Simulation summary

r2SCAN run on ScAg₂NaCl₆ in #148, -1% uniaxial strain parallel to [11̄00] finished: lattice constant c = 17.78 Å, density = 3.453 g/cm³, mean distance to the nearest neighbour = 2.548 Å, shortest distance from Sc to its first shell of neighbours = 2.495 Å, longest distance from Sc to its first shell of neighbours = 2.498 Å, mean transverse strain = 0.343 %
HSE06 run on GaCuSSe in #24 (remark: doubtful: two programs disagree under PBEsol) finished: lattice constant c = 10.83 Å
r2SCAN run on SnPb₂SSe₂ in #164, (101̄0) in-plane biaxial strain of -1% finished: lattice constant c = 10.40 Å, density = 7.279 g/cm³, mean distance to the nearest neighbour = 2.989 Å, shortest distance from Sn to its first shell of neighbours = 2.998 Å, longest distance from Sn to its first shell of neighbours = 3.010 Å, strain normal to the (10-10) plane = 0.897 %
r2SCAN run on Sn₅S₂Se₂Te in #160, (101̄0) in-plane biaxial strain of -1.2% finished: lattice constant c = 53.01 Å
r2SCAN run on BaNiF6 in R-3m, +2% uniaxial strain along [1-100] finished: lattice constant c = 6.948 Å, density = 4.734 g/cm³, mean distance to the nearest neighbour = 1.904 Å, shortest distance from F to its first shell of neighbours = 1.777 Å, longest distance from F to its first shell of neighbours = 1.778 Å, mean transverse strain = -0.521 %
r2SCAN run on Hf₂O in #58 finished: lattice constant c = 3.157 Å, density = 13.55 g/cm³, mean distance to the nearest neighbour = 2.262 Å, mean distance from Hf to its 3 nearest neighbours = 2.268 Å
r2SCAN run on MoV₂O₈ in #35 (remark: doubtful: two programs disagree under PBEsol) finished: lattice constant c = 4.145 Å, shortest distance from V to its first shell of neighbours = 1.580 Å [lab value: a = 3.62, b = 19.4, c = 4.13 Å (diffraction, on the paper's own axes)]
r²SCAN+D3(BJ) run on SO₂ in #19, under an applied pressure of 2 GPa (remark: doubtful) finished: lattice constant c = 8.267 Å, change in volume = -12.94 %
HSE06 run on MnLaSbO₆ in #149, (101̄0) in-plane biaxial strain of -1% finished: lattice constant c = 5.163 Å, density = 5.860 g/cm³, mean distance to the nearest neighbour = 1.961 Å, shortest distance from La to its first shell of neighbours = 2.425 Å, longest distance from La to its first shell of neighbours = 2.448 Å, strain normal to the (10-10) plane = 0.831 %
r2SCAN run on ZrPtGa in P63/mmc, +1.5% uniaxial strain along [11-20] finished: lattice constant c = 5.964 Å, density = 11.42 g/cm³, mean distance to the nearest neighbour = 2.696 Å, shortest distance from Pt to its first shell of neighbours = 2.566 Å, longest distance from Pt to its first shell of neighbours = 2.594 Å, mean transverse strain = -0.513 %
r2SCAN run on SrCaO2 in R-3m, -1.5% biaxial strain in the (11-20) plane finished: lattice constant c = 17.07 Å, density = 4.352 g/cm³, mean distance to the nearest neighbour = 2.432 Å, shortest distance from Ca to its first shell of neighbours = 2.405 Å, longest distance from Ca to its first shell of neighbours = 2.446 Å, strain normal to the (11-20) plane = 0.986 %
r²SCAN+D3(BJ) run on HfSnS2Te2 in P3m1, +3% uniaxial strain along [11-20] (remark: doubtful: two programs disagree under rVV10) finished: lattice constant c = 12.81 Å